First-principles data

formula, symmetry, system, method, remark, result, experiment
ordered KTa0.5Nb0.5O3, Pm, -, DFT (PBEsol), -, lattice parameter along the a axis 4.007 Å; b-axis lattice constant 3.980 Å; unit cell dimension c 7.990 Å; mass density 5.839 g/cm^3; average nearest-neighbor distance 2.108 Å; β angle of the conventional unit cell 90.05 degrees, -
α-SrSi2, -, under biaxial strain of +0.75% in the (001) plane, DFT (PBEsol), -, mass density 3.460 g/cm^3; average nearest-neighbor distance 2.663 Å; shortest Si nearest-neighbour distance 2.383 Å; distance from Si to its farthest first-shell neighbor 2.386 Å; out-of-plane strain normal to (001) -0.858 %, "unstrained SrSi2 (cubic, P4332): density 3.35 g/cm³"
wurtzite AlSb, P63mc, -, TPSS, -, atomic volume 30 Å³ per atom, AlSb (F-43m): volume 28.86 Å³/atom (diffraction)
zincblende Si0.5Ge0.5, -, -, r2SCAN meta-GGA, -, "computed direct gap Eg,dir 2.132 eV", -
ordered Ta1.5Nb0.5O5, Pmm2, under biaxial strain of +1.5% in the (001) plane, HSE06@PBE, -, computed band gap 3.5 eV, -
Mo3ReS8, P-6m2, under biaxial strain of -1.2% in the (0001) plane, rev-vdW-DF2, -, electronic DOS in a window of about ±0.4 eV centered on the Fermi energy 0.252 states/eV per atom, -
alpha-Ta, -, -, DFT-LDA, -, electronic DOS in a window of about ±0.2 eV centered on the Fermi energy 1.323 states/eV per atom; mean carrier speed at the Fermi energy 6.142 10⁵ m/s, -
TlPbI3, Pm-3m, using the CsPbI3 cell parameters, DFT (PBE), -, computed band gap 1.5 eV, unstrained TlPbI3 (perovskite-like): band gap 2.3 eV
IrCo3Si4, R3, uniaxial strain ε = -1% along [0001], DFT (PBE), without LO-TO splitting, highest-frequency Γ mode without LO–TO splitting 430 cm^-1, -
LaAlSi, I41md, -, r2SCAN meta-GGA, -, formation energy -0.8 eV per atom, -
CdS, P63mc, -, DFT (PBE), -, "computed direct gap Eg,dir 1.052 eV", "CdS (sphalerite, F-43m): band gap 2.42 eV (298 K)"
In3PSb2, I4/mmm, -, r2SCAN+D3(BJ), doubtful: it includes the strain energy of another functional's geometry, formation energy 0.0 eV per atom, -